At the r2SCAN level, Hf3Pt5 in Pbam shows a calculated band gap of 0.00 eV.

According to HSEsol, TiSOCl6 in P-1 (at 1 GPa) has a calculated band gap of 3.51 eV.

According to vdW-DF3-opt1, Pb$_2$SeTe in Pmn2$_1$, no. 31 has a calculated band gap of 0.40 eV. Experiment gives PbSe0.5Te0.5 (alloy, Fm-3m) a band gap of 0.3 eV (300 K, optical gap).

At the HSE06@PBE level, a sheet of Sb4SSeTe4 (-1% uniaxial strain along a shortest lattice vector) shows a calculated band gap of 1.17 eV.

At the HSE06 level, CaHfS$_3$ in R-3, no. 148 shows a calculated band gap of 3.23 eV.

According to HSE06, SbSeO in I4/mmm, no. 139 has a calculated band gap of 0.53 eV.

At the HSEsol level, V$_2$Si$_2$O$_7$ in Fd-3m, no. 227 shows a calculated band gap of 3.47 eV.

According to PBEsol, RbClF in I4/mmm, no. 139 has a calculated band gap of 2.98 eV.